Simulation summary

At the PBEsol level, La4CuAlO8 [C2/m] (-2.4% biaxial strain in the (010) plane) shows an atomic volume of 13.0 Å³/atom.
At the TPSS level, w-InN shows an atomic volume of 16.0 Å³/atom. As measured, it has a volume of 15.39 Å³/atom (diffraction).